Compound & Symmetry & Case & Method & Volume [A^3/atom] & lab value \\
\hline
MgBe$_3$Se$_4$ & No. 215 & (001) in-plane biaxial strain of -1.5% & rSCAN & 19.0 & - \\
In3Ga3N2As4 & P3m1 & - & PBEsol & 20.9 & - \\
AuGaSe2 & P42/m & - & PET-OMat-S (machine-learned potential) & 34.6 & - \\
ScPd$_2$Ga$_4$ & No. 166 & - & r²SCAN+rVV10 & 16.5 & - \\
NiWSe$_4$ & No. 13 & - & r²SCAN & 19.2 & - \\
Rh8Co & I4/mmm & at 4 GPa & r²SCAN & 13.3 & - \\
Pd$_6$AuCu$_2$Sn$_3$ & No. 47 & (010) in-plane biaxial strain of -2.25% & BEEF-vdW & 16.5 & - \\
CsCl-type MnRh & - & parallel spin alignment & LDA & 13.0 & MnRh (Pm-3m): volume 14.10 Å³/atom (diffraction) \\
Ga$_3$AlNAs$_3$ & No. 160 & - & GFN1-xTB (tight binding) & 20.6 & - \\
Cu$_2$HfP$_2$ & No. 164 & (0001) in-plane biaxial strain of -1% & TM & 14.6 & - \\
Rh$_5$InAl$_4$ & No. 123 & - & r²SCAN-L & 14.1 & - \\
Nb$_2$Se$_3$ & No. 11 & (100) in-plane biaxial strain of +3.6% & MACE-MPA-0 (machine-learned potential) & 22.0 & unstrained Nb2Se3 (P21/m): volume 20.02 Å³/atom (diffraction) \\
Mg2Ga2Te2Se3 & P-3m1 & - & optPBE-vdW & 27.0 & - \\
BiGa$_2$AlN$_4$ & No. 42 & - & HSE06 & 13.0 & - \\
HfZr$_3$Se$_{12}$ & No. 8 & - & SevenNet-0+D3(BJ) (machine-learned potential) & 22.2 & - \\
NbTaInC & No. 164 & - & SevenNet-l3i5 (machine-learned potential) & 16.0 & - \\